First-principles data

Crystal & Space group & Case & Functional & Remark & Result & expt. \\
\hline
TaIrCu & Cmcm & - & OFR2 & - & density of states N(E) averaged over approximately EF ± 0.2 eV 0.376 states/eV per atom & - \\
Sc2S2O6ClF & Pm & - & DFT-r2SCAN & - & heat of formation -2.4 eV atom⁻¹ & - \\
Rb2SeCl4IBr & I4mm & -1.2% biaxial strain in the (110) plane & SCAN+rVV10 & - & strain energy 0.914 meV/atom; avg. in-plane stress (+ = tension) -0.346 GPa & - \\
HfTi2FeOs2Al6 & Imm2 & - & MACE-MPA-0 (machine-learned potential) & - & incompressibility 176 GPa & - \\
Ba2LuO3F & P4/nmm & - & DFT-HSE06 & - & computed E_gap 4.8 eV & - \\
Cs2CaCdSb2 & P-4m2 & - & PET-OMAD-S (machine-learned potential) & - & lowest Γ-point phonon frequency excluding acoustic modes (imaginary reported as negative) 47.13 1/cm; lattice thermal conductivity at 300 K, averaged over x, y and z 0.965 W m-1 K-1; κ_lat ⊥ c at 300 K 1.177 W m-1 K-1; lattice contribution to the c-axis thermal conductivity at 300 K 0.540 W m-1 K-1; directionally averaged lattice thermal conductivity at 300 K without isotope scattering 0.968 W m-1 K-1 & - \\
MgCu2GeSe4 & I-42m & - & DFT-r2SCAN & - & computed E_gap 0.5 eV & - \\
CsHg2 & Imma & - & DFT-HSE06 & doubtful: it relaxed to a cell whose proportions differ from the given one's by over 8%; without LO-TO splitting & ω_max(Γ) 58 1/cm & - \\
HfMnCoRh & F-43m & - & DFT-r2SCAN & - & volume 15 Å3/atom & - \\
Zr2N2O & I4/mmm & - & DFT-HSE06 & doubtful & electron effective mass 0.36 mₑ & - \\
Rb2NaAsBr2Cl4 & I4/mmm & - & DD-r2SCANH & - & computed E_gap 4.8 eV & - \\
Ge2Si & Fm-3m & - & HISS & - & volume 19 Å3/atom & - \\
WRu2Ni & P4/mmm & on the lattice of NbRu2Ni & DFT-r2SCAN & without LO-TO splitting & ω_max(Γ) 220 1/cm & - \\
In5AlAs6 & R3 & - & SevenNet-0 (machine-learned potential) & without LO-TO splitting & ω_max(Γ) 281 1/cm & - \\
BaPtZn2Sn & I4mm & - & DFT-r2SCAN & - & heat of formation -0.6 eV atom⁻¹ & - \\
Sn5GeSi3C & Cm & -1.5% biaxial strain in the (001) plane & DFT (LDA) & - & volume 23 Å3/atom & - \\
alpha-SnSe & Pnma & +1.6% uniaxial strain along [100] & r2SCAN+rVV10 & - & volume 28 Å3/atom & unstrained SnSe (Fm-3m): volume 27.27 Å³/atom (diffraction) \\
BaNa2Mg & Fm-3m & - & DFT-PBEsol & without LO-TO splitting & ω_max(Γ) 138 1/cm & - \\
BaBiAs & P21/m & - & DFT-HSE06 & - & computed E_gap 0.0 eV & - \\
SrMgS2O8 & R-3 & +3% biaxial strain in the (0001) plane & DFT-PBEsol & - & strain energy 7.805 meV/atom; avg. in-plane stress (+ = tension) 3.409 GPa & - \\
CoNi2Cu3Sn6 & R-3 & - & DFT-PBEsol & - & density of states N(E) averaged over approximately EF ± 0.4 eV 0.504 states/eV per atom; polycrystalline shear modulus in the Voigt-Reuss-Hill approximation 46.08 GPa; Young's modulus (Voigt–Reuss–Hill average) 121.7 GPa; maximum phonon frequency at Γ (simulation cell) 252.3 1/cm; enthalpy of mixing ΔH_mix from the P-3m1 end members NiCuSn2 and CoCuSn2 0.881 meV/atom; VRH Poisson's ratio 0.320 & - \\
HfMn2O6 & P-31m & - & r2SCAN+rVV10 & not the ground state; doubtful & electron effective mass 1.94 mₑ & - \\
GaAlIn2SbAs3 & Pmm2 & - & DFT-HSE06 & doubtful & hole conductivity effective mass (directional harmonic mean) 0.121 mₑ & - \\
YPd2Ag4 & I4/mmm & - & DFT-PBEsol & - & lowest Γ-point phonon frequency excluding acoustic modes (imaginary reported as negative) 63.92 1/cm & - \\